First-principles data

Al2Fe3Sn (P-3m1, no. 164) by HSE => net magnetization 1.0 μB per atom
HfPd4Sn3 (R-3m, no. 166) by PET-OMAD-S (machine-learned potential) => formation energy -0.6 eV/atom
CmPt2 (Fd-3m, no. 227), under uniaxial strain of -0.5% in the [111] direction by rVV10 => net magnetization 2.3 μB per atom
AuHg4 (I4/mmm, no. 139), using the AuAg4 cell parameters by HSE12s => theoretical energy gap 0.0 eV
AlPtV (P6_3/mmc, no. 194) by r²SCAN => electronic density of states near the Fermi level (within about 0.2 eV) 0.954 states/eV per atom, spin polarisation near the Fermi level 60.85 %, largest local magnetic moment (spin contribution) 1.979 Bohr magnetons
C34H42N6NiS4 (P-1, no. 2), external pressure of 2 GPa by optB88-vdW+U (remark: doubtful: the cell isn't fully relaxed) => cell volume per atom 9 A^3/atom; vs observed: C34H42N6NiS4 (P-1) at ambient pressure: volume = 10.96 Å³/atom (296 K, diffraction)
ordered Cd0.8Hg0.2S0.8Te0.2 (Imm2, no. 44) by Stillinger-Weber (force field) => arithmetic mean of the Voigt and Reuss shear moduli 31.10 GPa, aggregate Young's modulus Y (VRH) 79.21 GPa, ν_H 0.274, longitudinal wave velocity of the polycrystalline aggregate 4.194 km/s, isotropic aggregate V_S 2.341 km/s, Debye temperature from elastic constants 260.2 K
CuLi7 (Fmmm, no. 69), using the Au7Cu cell parameters by MACE-MPA-0 (machine-learned potential) => arithmetic mean of the Voigt and Reuss shear moduli 6.03 GPa, aggregate Young's modulus Y (VRH) 16.47 GPa, ν_H 0.364, longitudinal wave velocity of the polycrystalline aggregate 4.607 km/s, isotropic aggregate V_S 2.127 km/s, Debye temperature from elastic constants 275.1 K
ordered Hg0.125Zn0.875S0.75Se0.25 (P3m1, no. 156) by GGA-PBEsol => photon energy at which the absorption coefficient reaches 10 μm⁻¹ 2.858 eV, optical reflectance for 589 nm light 23.68 %, index of refraction n for 589 nm light 2.877, optical extinction coefficient at a wavelength of 589 nm 0.215, index of refraction n for 193 nm light 2.138, optical extinction coefficient at a wavelength of 193 nm 2.107
AlBiO3 (Pcca, no. 54) by HSE => theoretical lowest direct bandgap 3.574 eV
IrPd (I4_1/amd, no. 141) by HSE => Debye temperature from elastic constants 367.2 K
Ga4ScV2 (I4/mmm, no. 139) by r2SCAN+rVV10 => formation energy -0.5 eV/atom
Au5Co (Cmmm, no. 65) by SevenNet-0 (machine-learned potential) (remark: without LO-TO splitting) => highest phonon wavenumber at q = 0 (without LO–TO splitting) 131 cm⁻¹
Mn3Si (trimanganese silicide) (Pm-3n, no. 223), external pressure of 4 GPa by HSE => net magnetization 2.9 μB per atom
HfK2O6Ta (P4/mmm, no. 123) by GGA-PBEsol => formation energy -2.7 eV/atom
AuV2 (C2/m, no. 12) by GGA-PBEsol (remark: without LO-TO splitting) => highest phonon wavenumber at q = 0 (without LO–TO splitting) 309 cm⁻¹
Fe2Ni2Pt3 (Imm2, no. 44), external pressure of 15 GPa by GGA-PBEsol => electronic density of states near the Fermi level (within about 0.2 eV) 1.219 states/eV per atom, spin polarisation near the Fermi level -15.29 %, largest local magnetic moment (spin contribution) 2.656 Bohr magnetons
FeMn5 (Cm, no. 8), ε_biax = -1.6% in the (100) plane by MEAM (force field) => strain energy E_s 3.105 meV atom⁻¹, average in-plane stress (tensile positive) -2.619 GPa
AgEuPt4 (F-43m, no. 216) by GGA-PBEsol (remark: not the ground state) => net magnetization 1.1 μB per atom
CoIr2PtSi2 (P3m1, no. 156) by GGA-PBEsol => cell volume per atom 13 A^3/atom
CdCu4Zr (F-43m, no. 216) by PET-OMat-S (machine-learned potential) => longitudinal wave velocity of the polycrystalline aggregate 4.696 km/s, isotropic aggregate V_S 2.513 km/s, Debye temperature from elastic constants 341.4 K
Co2FeTi2 (Immm, no. 71), under uniaxial strain of +1% in the [001] direction by GGA-PBEsol => cell volume per atom 13 A^3/atom
ZrSn4S7Se3 (P3m1) by r2SCAN+rVV10 => formation energy -0.8 eV/atom
AsKLiTl (R3m, no. 160), using the KLiTlSb cell parameters by CAM-B3LYP (remark: doubtful: it relaxed to a cell whose proportions differ from the given one's by over 8%) => theoretical energy gap 2.6 eV
CN4SiSr2 (C2/m, no. 12), ε_biax = -2.4% in the (001) plane by GGA-PBEsol => length of lattice vector a 11.04 angstrom, b lattice parameter 3.891 angstrom, lattice parameter c 6.832 angstrom, ρ_calc 3.158 g/cm3, avg. NN distance r_NN 1.702 angstrom, minimum first-shell coordination distance d_min of C 1.240 angstrom
ordered MgSnTe0.75S0.25Se (P1, no. 1) by r²SCAN => theoretical energy gap 0.9 eV
AlTe (Fm-3m) by AM05 => cell volume per atom 24 A^3/atom
CCu6Hf2 (Fm-3m, no. 225) by vdW-DF-cx => electronic density of states near the Fermi level (within about 0.2 eV) 0.804 states/eV per atom
C7BrF4N (Pna21), at 1 GPa by r2SCAN+D3(BJ)+SOC => cell volume per atom 13 A^3/atom; vs observed: C7BrF4N (Pna21) at ambient pressure: volume = 14.34 Å³/atom (180 K, diffraction)
Sn2Cd3S3Se2 (R3m) by r²SCAN => theoretical lowest direct bandgap 0.965 eV
Co2FeNi4Pt (Pmmm, no. 47) by r²SCAN => length of lattice vector a 3.590 angstrom, b lattice parameter 3.650 angstrom, lattice parameter c 6.991 angstrom, ρ_calc 10.94 g/cm3, avg. NN distance r_NN 2.482 angstrom
Ag3V (Pm-3m, no. 221) by SevenNet-0 (machine-learned potential) => cell volume per atom 17 A^3/atom